Computed values

crystal & symmetry & case & experimental value & theory & remark & result \\
\hline
rhombohedral Bi$_2$Sn$_3$As$_6$ & No. 160 & - & - & SevenNet-l3i5 (machine-learned potential) & - & lowest Γ-point phonon frequency excluding acoustic modes (imaginary reported as negative) -34.84 cm-1 \\
Rb2CdF2I2 & I4/mmm & -1% biaxial strain in the (001) plane & - & PBEsol & - & static dielectric constant 7.7 \\
orthorhombic In$_3$BP$_4$ & No. 38 & - & - & v2-sregTM & doubtful: the gap is so narrow that the bands may be inverted & effective mass of electrons 0.09 m0 \\
LuRu2GeSi & Fmm2 & - & - & r2SCAN & - & electronic density of states near the Fermi level (within about 0.4 eV) 0.449 states/eV per atom; ω$_{max}$(Γ) of the simulation cell 402.5 cm-1 \\
rhombohedral ZrTiSb$_2$ & No. 166 & - & - & PBEsol & - & ρ × λ (directional average) 13.24 10⁻¹⁶ Ω m²; ρλ perpendicular to the c-axis 13.71 10⁻¹⁶ Ω m²; ρλ product along [001] 12.38 10⁻¹⁶ Ω m²; Hill-averaged Poisson ratio 0.313; longitudinal sound velocity v$_l$ (polycrystalline) 4.689 km/s; isotropic aggregate V$_S$ 2.447 km/s \\
tetragonal Mn$_2$FeIn & No. 123 & - & - & r2SCAN & doubtful: it relaxed to a cell whose proportions differ from the given one's by over 8% & longitudinal sound velocity v$_l$ (polycrystalline) 4.499 km/s; isotropic aggregate V$_S$ 2.675 km/s; θ$_D$ from elastic constants 351.6 K \\
monoclinic Ca$_2$Zn$_2$S$_3$Se & No. 6 & - & - & r2SCAN & - & mass per unit volume 3.266 g/cm^3; nearest-neighbor distance averaged over all atoms 2.445 angstrom; unit cell dimension a 5.928 angstrom; lattice constant b 4.256 angstrom; unit cell dimension c 7.780 angstrom; conventional-cell β 90.91 degrees \\
delta-WN & - & -1% biaxial strain parallel to (10$\bar{1}$0) & - & PBEsol & without LO-TO splitting & highest optical phonon frequency at Γ 503 cm-1 \\
rhombohedral In$_4$AlAs$_3$Sb$_2$ & No. 160 & -0.75% biaxial strain parallel to (0001) & - & MACE-MPA-0 (machine-learned potential) & - & V/N 30.6 A^3/atom \\
rhombohedral SnSi$_3$CGe$_3$ & No. 160 & - & - & PBEsol & without LO-TO splitting & highest optical phonon frequency at Γ 720 cm-1 \\
orthorhombic TaNi$_5$ & No. 65 & - & - & HISS & - & electronic density of states near the Fermi level (within about 0.2 eV) 0.369 states/eV per atom \\
monoclinic Fe$_6$Ir$_2$RhAu$_3$ & No. 12 & - & - & r2SCAN & - & electronic density of states near the Fermi level (within about 0.4 eV) 0.615 states/eV per atom; spin polarization near E$_F$ -54.00 %; ω$_{max}$(Γ) of the simulation cell 247.7 cm-1; largest local spin magnetic moment μ$_{spin}$ 3.311 μB; E$_{mix}$ (ref. Fe$_2$RhAu and Fe$_2$IrAu, both P4/mmm) -4.178 meV per atom \\
HfSn3S5Se3 & R3m & - & - & PBEsol & without LO-TO splitting & highest optical phonon frequency at Γ 317 cm-1 \\
γ′-Ni3Al & Pm-3m & +2% uniaxial strain along [001], other dimensions held & unstrained Ni3Al (cubic Cu3Au type (L1_2), Pm-3m): ordered moment = 0.075 μB (for Ni, magnetisation) & revTPSS & - & electronic density of states near the Fermi level (within about 0.2 eV) 0.729 states/eV per atom; average v$_F$ 2.670 10⁵ m/s; spin polarization near E$_F$ -56.84 %; largest local spin magnetic moment μ$_{spin}$ 0.296 μB \\
tetragonal Rh$_3$Pt$_3$Au$_2$Zn$_4$ & No. 139 & -1.6% [001] uniaxial strain & - & r2SCAN & - & electronic density of states near the Fermi level (within about 0.4 eV) 0.631 states/eV per atom; strain energy E$_s$ 0.685 meV per atom; uniaxial stress σ (positive in tension) -0.884 GPa \\
tetragonal PtSO$_4$ & No. 82 & - & - & TM & - & effective mass of electrons 6.64 m0 \\